Q: What does r²SCAN give for TiZrGe₂N₅ in P2₁/m?
A: The E_f is -0.91 eV atom⁻¹.

Task: estimate the r²SCAN result for the (111) surface of Pd3Se in Cmcm.
Answer: surface energy 0.87 J/m2

Task: estimate the r2SCAN+rVV10 result for Pt₂CoTe₄ in P3̄m1.
Answer: mass density 9.88 g/cm3, signed distance to the hull of all other phases (positive above) 21 meV atom⁻¹, cohesive energy 4.24 eV atom⁻¹ and density of states at the Fermi level 0.47 per eV per atom

Task: estimate the r²SCAN result for MnFeRu2 in Ama2.
Answer: average volume per atom 13.1 Å³ per atom

Task: estimate the diffusion Monte Carlo on cohesion (with LDA's fixed nodes, against r2SCAN+rVV10) result for ZrLiON in Cmcm.
Answer: DMC correction to the cohesive energy -0.03 eV atom⁻¹

Q: What does r²SCAN give for Fe₂YGe₂ in I4/mmm?
A: The net spin moment is 1.06 μ_B/atom.

Q: What does SCAN give for Nb₂MnO₃ in P4/mmm?
A: The E_f is -2.05 eV atom⁻¹.

Task: estimate the r2SCAN+rVV10 result for BaIn2BiSb in P21/m.
Answer: rigidity modulus 19 GPa and Young's modulus 47 GPa

Q: What does r²SCAN give for FeMnSe₂ in I4̄2d?
A: The E_f is -0.61 eV atom⁻¹.

Q: What does r2SCAN+rVV10 give for SbB2O3F3 in P1?
A: The mass density is 3.88 g/cm3, the signed distance to the hull of all other phases (positive above) is 5 meV atom⁻¹ and the cohesive energy is 5.50 eV atom⁻¹.

Task: estimate the r2SCAN+U result for Nb2VO5 in C2/m.
Answer: mass density 5.55 g/cm3 and signed distance to the hull of all other phases (positive above) 83 meV atom⁻¹

Q: What does r2SCAN+U give for CoBiSrSbO₆ in R3?
A: The average volume per atom is 13.0 Å³ per atom.

Task: estimate the r²SCAN result for AlInSr₂O₅ in Ima2.
Answer: mass density 5.17 g/cm3, signed distance to the hull of all other phases (positive above) 12 meV atom⁻¹ and cohesive energy 5.47 eV atom⁻¹

Task: estimate the r²SCAN result for Al₄Rh₃Fe in Im3̄m.
Answer: B0 197 GPa

Q: What does PBEsol give for BaAs₂O₆ in P4₁32?
A: The E_f is -1.79 eV atom⁻¹.

Task: estimate the a photovoltaic cell's simulation (drift-diffusion, with HSE06's gap and AMSET on r2SCAN's bands) result for Cd₂MgTe₃ in Cmc2₁ (light: lamp, lifetime: 1, gap: HSE06, bands: semilocal).
Answer: PV cell efficiency (lamp illumination) 24.4 %, Voc (lamp illumination) 0.96 V, short-circuit current density Jsc normalized to lamp irradiance 319 mA/W and FF under lamp light 79 %

Q: What does r2SCAN+U give for FeMnGdSrO₆ in P2₁?
A: The B0 is 183 GPa.

Q: What does r²SCAN give for Zr2TiN4 in R-3m?
A: The net spin moment is 0.00 μ_B/atom.

Task: estimate the r²SCAN result for Hf3Ti4Fe16In in P-43m.
Answer: largest site-resolved magnetic moment 2.55 μ_B, saturation magnetization 1.01 T and abs((N_↑ − N_↓)/(N_↑ + N_↓)) at EF 2 %

Task: estimate the r²SCAN result for In₄AsS₃ in I4/mmm.
Answer: E_f -0.51 eV atom⁻¹

Task: estimate the r²SCAN result for Zr₃CaP₄ in R3̄m.
Answer: rigidity modulus 72 GPa and Young's modulus 177 GPa

Q: What does r²SCAN give for SrRu2O6 in Pnma?
A: The net spin moment is 0.00 μ_B/atom.

Q: What does r²SCAN give for a Re₂TaC₂(011̄2) slab in R3̄m?
A: The work function φ is 4.51 eV.

Task: estimate the r²SCAN result for Mn4Co4Ge7 in I4/mmm.
Answer: net spin moment 0.00 μ_B/atom

Task: estimate the r2SCAN+U result for VCrAlBe₃O₈ in P2₁/m.
Answer: largest site-resolved magnetic moment 2.41 μ_B, saturation magnetization 0.00 T and E(lowest non-FM order) − E(FM) -3.7 meV per magnetic atom

Task: estimate the r2SCAN+DMFT at 600 K with a fixed double counting, paramagnetic result for V₂NbSe₆ in P3̄1m (double counting: fixed, bands: r2scan, kelvin: 600).
Answer: paramagnetic DMFT band gap 0.0 eV, largest screened local moment along one axis from paramagnetic DMFT 0.95 μ_B and largest unscreened (instantaneous) local moment along one axis within DMFT 2.00 μ_B

In experiments on AlSb (F-43m), the bulk modulus is 58.2 GPa.
Task: estimate the r2SCAN+rVV10 result for aluminum antimonide (AlSb) in F4̄3m.
Answer: B0 57 GPa

Task: estimate the r²SCAN result for KYGe in Pnma.
Answer: net spin moment 0.00 μ_B/atom

Task: estimate the r2SCAN+rVV10 result for TaGaCoS₅ in P3m1.
Answer: mass density 5.33 g/cm3, signed distance to the hull of all other phases (positive above) 59 meV atom⁻¹, cohesive energy 4.79 eV atom⁻¹ and density of states at the Fermi level 0.30 per eV per atom

Q: What does r²SCAN give for Co9S8 in Fm-3m?
A: The B0 is 116 GPa.

Task: estimate the r2SCAN+rVV10 result for Ge3Sb4 in R-3m.
Answer: mass density 6.72 g/cm3, signed distance to the hull of all other phases (positive above) 190 meV atom⁻¹, cohesive energy 3.15 eV atom⁻¹ and density of states at the Fermi level 0.40 per eV per atom

Q: What does r²SCAN give for Cr7N in P4/mmm?
A: The E_f is 0.06 eV atom⁻¹.